First-principles data

| crystal | space group | case | experiment | functional | remark | magnetic moment [Bohr magnetons per atom] |
|---|---|---|---|---|---|---|
| hexagonal Cr₂SbTe (112̄0) | P6̄m2 | 4.0 Å thick | - | r²SCAN | - | 1.75 |
| MgO | - | slab cut parallel to the (110) plane, ca. 7 Å thick, outermost magnesium exchanged for nickel | - | LDA | - | 0.38 |
| Ni | Fm-3m | (110) surface, 3.7 Å film | - | GGA-PBE | - | 0.75 |
| Fe2CoNi | Pmmm | - | - | GGA-PBEsol | - | 1.86 |
| trigonal NiCoCs₂Cl₆ | P3̄m1 | - | - | r²SCAN | - | 0.50 |
| orthorhombic Al₆Co₂RhCu₃ | Cmmm | - | - | LAK | doubtful | 0.17 |
| Heusler AlCo₂V | - | - | saturation moment per atom 0.4875 μB | WC | - | 0.50 |
| CeSi | Pnma | - | saturation moment per atom 0.875 μB (orthorhombic FeB-type, single crystal) | GGA-PBEsol | - | 0.26 |
| NiClI | R3m | sheet, 3 layers | - | LDA+U | - | 0.66 |
| cubic GdN (001) | Fm3̄m | 7.3 Å thick | - | GGA-PBEsol | - | 3.50 |
| IrNi2Cu | Pmmm | - | - | GGA-PBE | doubtful | 0.23 |
| trigonal FeTiS₂ (101̄0) | P3̄m1 | 8.7 Å thick | - | GGA-PBE | - | 0.57 |
| orthorhombic BiTi₂LaO₆ | Pmm2 | - | - | GGA-PBEsol | - | 0.03 |
| dhcp Co (0001) | - | 6.0 Å thick | - | GGA-PBE | - | 1.73 |
| NiFe | P-6m2 | (11-20) surface, 4.9 Å film | - | optB88-vdW | - | 1.74 |
| orthorhombic HgMn₂S₃ (100) | Imm2 | 4.1 Å thick | - | GGA-PBE | - | 1.66 |
| Cu3Au-type Ni₃Mn (111) | - | 6.1 Å thick | - | GGA-PBEsol | - | 1.34 |
| VNb | - | slab cut parallel to the (010) plane, ≈14-Å-thick layer, film plane {110} in the underlying cubic frame, outermost V exchanged for Cr | - | GGA-PBEsol | - | 0.07 |
| MnBi | P63/mmc | (10-10) surface, 7.5 Å film | - | GGA-PBE | - | 1.81 |
| hexagonal ordered Hf₀.₅Zr₀.₅Mn₂ | P6₃mc | - | - | GGA-PBE | - | 0.36 |
| trigonal NiPd₅ | P3̄m1 | - | - | GGA-PBE | - | 0.39 |
| rhombohedral CoRh (112̄0) | R3̄m | 5.2 Å thick | - | GGA-PBEsol | doubtful | 1.43 |
| rutile VO₂ (001) | P4₂/mnm | 4.3 Å thick | - | r²SCAN | - | 0.11 |
| rhombohedral FeMnP₂Te₆ | R3 | - | - | rVV10 | doubtful | 0.21 |